Calculated properties

With PET-OMat-S (machine-learned potential), we obtain for monoclinic TaMo5N6 (tantalum molybdenum nitride) in C2/m, #12 (pressurized to 4 GPa) a volume of 10.1 Å³/atom.

With revPBE, we obtain for orthorhombic TaMoO4 (tantalum molybdenum oxide) in Cmmm, #65 (remark: doubtful: the cell isn't fully relaxed) a volume of 11.8 Å³/atom.

Calculations on trigonal Si2CGe in P3m1, #156 (+1.6% strain applied along the [11-20] axis) with DFT-PBEsol yield a volume of 15.1 Å³/atom.

Calculations on MnP-type NiSi ((001) in-plane biaxial strain of +1.6%) with CHGNet 0.3.0 (machine-learned potential) yield a volume of 12.2 Å³/atom. In experiments on unstrained NiSi (Pnma), the volume is 12.15 Å³/atom (diffraction).

Calculations on trigonal Mg2Cd3Zn3O8 (magnesium cadmium zinc oxide) in P3m1, #156 (+1.2% strain applied along the [0001] axis) with DFT (LDA) yield a volume of 13.0 Å³/atom.

With SevenNet-0 (machine-learned potential), we obtain for HfRuN2 in P-6m2 a volume of 11.1 Å³/atom.

Calculations on hexagonal KYAu10 intermetallic in P6/mmm, #191 with PET-OMAD-S (machine-learned potential) yield a volume of 20.1 Å³/atom.

With MACE-MPA-0 (machine-learned potential), we obtain for Zn2SSe in P3m1 a volume of 22.0 Å³/atom.

Calculations on AuNi3In2 in P-6m2 with RPBE yield a volume of 17.7 Å³/atom.

Calculations on tetragonal LaInSb (lanthanum indium antimonide) in I41md, #109 with SevenNet-l3i5 (machine-learned potential) yield a volume of 32.1 Å³/atom.

Calculations on trigonal GeSiCSn in P3m1, #156 (+2.4% strain applied along the [0001] axis) with DFT-PBEsol yield a volume of 18.7 Å³/atom.

Calculations on rhombohedral CoNi4Si10 (cobalt nickel silicide) in R-3m, #166 ((0001) in-plane biaxial strain of +2.4%) with PET-OMat-S (machine-learned potential) yield a volume of 13.5 Å³/atom.

Calculations on cubic K2SiF6 (-1.5% strain applied along the [111] axis) with DFT (LDA) yield a volume of 13.0 Å³/atom. In experiments on unstrained K2SiF6 (Fm-3m), the volume is 14.95 Å³/atom (298 K, diffraction).

Calculations on rhombohedral InGaPAs in R3m, #160 with MACE-MPA-0 (machine-learned potential) yield a volume of 25.2 Å³/atom.

Calculations on Na2TaNbO6 in P4/mmm (-1% biaxial strain in the (001) plane) with PET-OMat-S (machine-learned potential) yield a volume of 12.5 Å³/atom.

Calculations on tetragonal BiInO2S in I4mm, #107 with DFT (LDA) yield a volume of 16.0 Å³/atom.

Calculations on hexagonal ordered W0.5Mo0.5Se2 in P-6m2, #187 with r²SCAN+rVV10 yield a volume of 20.7 Å³/atom.

Calculations on rhombohedral HfSi5N8 in R-3m, #166 with DFT-PBE yield a volume of 9.3 Å³/atom.

Calculations on cubic Sr2HfSnO6 (strontium hafnium tin oxide) in Fm-3m, #225 with r²SCAN+SOC yield a volume of 13.7 Å³/atom.

With PET-OMat-S (machine-learned potential), we obtain for rhombohedral V2RuNiSi2 (vanadium ruthenium nickel silicide) in R3m, #160 a volume of 14.6 Å³/atom.

Calculations on EuZn2CSe in P3m1 (-2% biaxial strain in the (0001) plane) with MACE-MPA-0 (machine-learned potential) yield a volume of 17.5 Å³/atom.

With rigid-ion Morse (force field), we obtain for BaSc2Si2O8 in P-3 (remark: doubtful: it relaxed to a cell whose proportions differ from the given one's by over 8%) a volume of 17.0 Å³/atom.

Calculations on body-centered cubic La with PBE+D3 yield a volume of 36.8 Å³/atom. In the lab, La (Fm-3m) shows a volume of 37.30 Å³/atom (diffraction).

Calculations on rhombohedral MoRe3S4Te4 in R3m, #160 ((0001) in-plane biaxial strain of +1.5%) with DFT-PBE yield a volume of 22.5 Å³/atom.

Calculations on AlB2-type ScB2 in P6/mmm (at 12 GPa) with MACE-MPA-0 (machine-learned potential) yield a volume of 9.5 Å³/atom. Experiment gives ScB2 (P6/mmm) at ambient pressure a volume of 10.08 Å³/atom (diffraction).

With rigid-ion Morse (force field), we obtain for tetragonal Ba2ZrTiO6 (barium zirconium titanium oxide) in P4/mmm, #123 ((100) in-plane biaxial strain of -0.8%) a volume of 13.6 Å³/atom.

With PET-MAD-S 1.6 (machine-learned potential), we obtain for rhombohedral ordered Al0.5In0.5N in R-3m, #166 a volume of 10.4 Å³/atom.

With DFT-PBEsol, we obtain for monoclinic LiFeS2 (lithium iron sulfide) in C2/m, #12 a volume of 13.8 Å³/atom.

With DFT-PBE, we obtain for FeNiB2 in Amm2 a volume of 8.0 Å³/atom.

Calculations on rutile-type RhO2 (+0.75% strain applied along the [110] axis) with PET-OMat-S (machine-learned potential) yield a volume of 10.7 Å³/atom.

With DFT-PBEsol, we obtain for tetragonal SrAgSH in P4/nmm, #129 a volume of 17.7 Å³/atom.

Calculations on orthorhombic Nb2S5 (niobium sulfide) in Pbam, #55 (pressurized to 7.5 GPa) with DFT-PBEsol yield a volume of 19.3 Å³/atom.